* Heusler LaAg2In: r²SCAN+rVV10 volume 22.9 Å³/atom [expt.: volume = 22.90 Å³/atom (diffraction)]
* Bi1 Li2 Na11 (P4/mmm): r²SCAN formation energy -0.08 eV/atom
* Au4 Ca3 P4 (P-3m1): r²SCAN+rVV10 density 7.70 g/cm³, energy above competing phases 69 meV/atom, cohesive energy 4.05 eV/atom, states at Fermi level 0.27 per eV per atom
* Ag4 Cd1 Pt4 (I4/mmm): r²SCAN magnetic moment 0.00 μB/atom
* Ac1 Bi1 Pd1 (P63mc): GGA-PBEsol density 10.89 g/cm³, states at Fermi level 0.11 per eV per atom
* Cu1 K1 O1 (Cmcm): r²SCAN magnetic moment 0.00 μB/atom
* Ag1 Cd1 I1 Te1 (R3m): a fit to the RPA's screening (on r²SCAN's bands) inverse range of the screening 1.15 Å⁻¹
* Co1 Ta1 Te2 (P21/c): r²SCAN+rVV10 formation energy -0.30 eV/atom
* O3 Pr2 (P-4m2): r²SCAN, for one domain at 0 K size of the longitudinal piezoelectric coefficient d along c 0.0 pC/N
* Ca2CuBe2As3 (P3m1): r²SCAN+rVV10 magnetic moment 0.00 μB/atom
* Ca1 Cl3 I1 (Cm): r²SCAN+rVV10 magnetic moment 0.00 μB/atom
* alpha-ZrNCl: HSE theoretical band gap 2.91 eV [expt.: ZrNCl (R-3m): band gap = 2.5 eV]